compound	space group	case	theory	result	measured
Al3B5N8	Pmm2	under 4.5 GPa	rev-vdW-DF2	lattice constant a 2.694 Å; lattice constant b 5.783 Å; lattice constant c 9.677 Å; density 2.721 g/cm³; mean distance to the nearest neighbour 1.522 Å; shortest distance from N to its first shell of neighbours 1.380 Å	-
Sn6S5Se	C2/m	-	GGA-PBE	lattice constant a 13.13 Å; lattice constant b 5.882 Å; lattice constant c 8.305 Å; density 5.195 g/cm³; mean distance to the nearest neighbour 2.913 Å; β of the conventional cell 108.4 °	-
NbWV2S8	P-6m2	spin polarisation off	PBE+D3(BJ)	lattice constant a 3.179 Å; lattice constant c 23.54 Å; density 5.117 g/cm³; mean distance to the nearest neighbour 2.387 Å	-
rhombohedral BTO	R3m	biaxially strained by +2% in the (0001) plane	GGA-PBEsol	lattice constant a 5.762 Å; lattice constant c 6.904 Å; density 5.852 g/cm³; mean distance to the nearest neighbour 2.052 Å; shortest distance from Ba to its first shell of neighbours 2.768 Å; longest distance from Ba to its first shell of neighbours 2.914 Å	unstrained BaTiO3 (R3m): a = 5.657, c = 6.957 Å (diffraction); unstrained BaTiO3 (tetragonal, P4mm): density 6.02 g/cm³ (calculated from crystal structure)